formula, experiment, theory, Ni spin magnetic moment ms [μB]
CdCl2-type nickel iodide, "ordered moment = 1.6 μB (for Ni, 4.2 K, neutron diffraction)", PBEsol, 1.11